2H-WSe2 (space group P63/mmc), +3.6% shear strain between [11-20] and [0001] by GFN1-xTB (tight binding) => E$_{strain}$ 1.238 meV per atom, shearing stress (τ) 0.550 GPa
Al$_4$GeO$_8$ (space group No. 12) by DFT (LDA) (remark: doubtful: it includes the strain energy of another functional's geometry) => formation enthalpy -3.05 eV/atom
ZrGe$_2$O$_6$ (space group No. 8) by DFT (r2SCAN) => average volume per atom 10.9 Å3/atom
InGaPSb (space group No. 156) by MACE-MPA-0 (machine-learned potential) => lowest Γ-point phonon frequency excluding acoustic modes (imaginary reported as negative) 50.92 cm^-1
BeO (space group P42/mnm), +2% biaxial strain in the (110) plane by G0W0+BSE => BSE refractive index at 589 nm 1.708 [lab value: unstrained BeO (bromellite (wurtzite type), P63mc): refractive index = 1.719 (at 589 nm)]
antifluorite Mg$_2$Si, +2% biaxial strain in the (111) plane by TM => average volume per atom 21.3 Å3/atom [lab value: unstrained Mg2Si (Fm-3m): volume = 21.22 Å³/atom (diffraction)]
Al$_3$GaC$_2$O$_2$ (space group No. 42) by hybrid DFT (HSE06) => computed minimum direct energy gap 2.295 eV
La$_2$Au (space group No. 58), on the lattice of La2Ir by rev-vdW-DF2 => mean density of states in a window of roughly ±0.4 eV centred on E$_F$ 1.602 states/eV per atom
Cu$_2$SnO$_2$ (space group No. 15), on the lattice of Cu2PbO2 by HISS => computed minimum direct energy gap 2.949 eV
InB$_2$AlN$_4$ (space group No. 82) by hybrid DFT (HSE06) => average volume per atom 8.7 Å3/atom
MgLu$_2$GeO$_6$ (space group No. 146) by DFT (r2SCAN) (remark: without LO-TO splitting) => highest Γ-point phonon frequency 688 cm^-1
Pt$_7$Ag (space group No. 225), on the lattice of Pt7Ni by DFT (r2SCAN) => lowest Γ-point phonon frequency excluding acoustic modes (imaginary reported as negative) 94.86 cm^-1
IrNiCuAl (space group F-43m) by WC => formation enthalpy -0.37 eV/atom
Ag$_2$In$_2$Se$_3$S (space group No. 6), -1% uniaxial strain along [010] by OFR2 => mean density of states in a window of roughly ±0.2 eV centred on E$_F$ 0.052 states/eV per atom, E$_{strain}$ 0.283 meV per atom, uniaxial stress (+ tensile, − compressive) -0.361 GPa
V$_2$Mn (space group No. 139) by r2SCAN+rVV10 => average volume per atom 12.1 Å3/atom
Si$_3$GeSn$_2$ (space group No. 119) by DFT (LDA) => average volume per atom 24.4 Å3/atom
SrBe2N2 (space group I4/mcm) by DFT (r2SCAN) => bulk modulus B 113 GPa
ScTi$_3$Sb$_2$P$_2$ (space group No. 156) by PET-OMat-S (machine-learned potential) => formation enthalpy -0.97 eV/atom
SnGeSeTe (space group R3m), -3% biaxial strain in the (0001) plane by mBJ (remark: doubtful: the gap is so narrow that the bands may be crossed or inverted) => computed band gap E$_g$ 0.13 eV
CdIn$_2$S$_4$ (space group No. 111) by PET-OMat-S (machine-learned potential) => average volume per atom 26.8 Å3/atom [lab value: CdIn2S4 (Fd-3m): volume = 22.48 Å³/atom (diffraction)]
SrAgZn$_2$Al (space group No. 44) by SCAN => mean density of states in a window of roughly ±0.2 eV centred on E$_F$ 0.491 states/eV per atom
Ba$_2$Zn$_4$Bi$_3$P (space group No. 21), +3% biaxial strain in the (001) plane by PET-MAD-S 1.6 (machine-learned potential) (remark: doubtful: it relaxed to a cell whose proportions differ from the given one's by over 8%) => lowest Γ-point phonon frequency excluding acoustic modes (imaginary reported as negative) 26.25 cm^-1
InGa2TeSe2 (space group P3m1), +3.6% biaxial strain in the (0001) plane by HSE06+D3(BJ) => computed band gap E$_g$ 0.28 eV
InS (space group No. 187) by r2SCAN+D3(BJ) (remark: doubtful) => κ$_L$,c(300 K) 1.631 W m-1 K-1
Pb$_2$Zn$_3$S$_2$Te$_3$ (space group No. 160) by DFT (LDA) => average electron effective mass 0.45 m_0
trigonal LiNbO$_3$, +1% biaxial strain in the (0001) plane, other dimensions held by DFT (r2SCAN) => computed band gap E$_g$ 3.99 eV [lab value: unstrained LiNbO3 (R3c): band gap = 4.0 eV (approximate value)]
Ba$_2$SrPbSe$_4$ (space group No. 10) by DFT (LDA) (remark: without LO-TO splitting) => highest Γ-point phonon frequency 152 cm^-1
Ta$_2$RuRh (space group No. 225) by SCAN => formation enthalpy -0.28 eV/atom
Ta$_3$Au (space group No. 65) by MS-B86bl => mean density of states in a window of roughly ±0.2 eV centred on E$_F$ 0.787 states/eV per atom, mean carrier speed at the Fermi energy 4.085 10⁵ m/s
β-MoGe$_2$, +1.6% uniaxial strain along [001] by WC => mean density of states in a window of roughly ±0.2 eV centred on E$_F$ 0.276 states/eV per atom, mean carrier speed at the Fermi energy 3.875 10⁵ m/s
Mg$_2$BN$_2$Br (space group No. 15), at 8 GPa by TASK => computed minimum direct energy gap 6.139 eV
Ba2Sb (space group I4/mmm), -0.5% uniaxial strain along [110] by PET-OMat-S (machine-learned potential) => E$_{strain}$ 0.119 meV per atom, uniaxial stress (+ tensile, − compressive) -0.177 GPa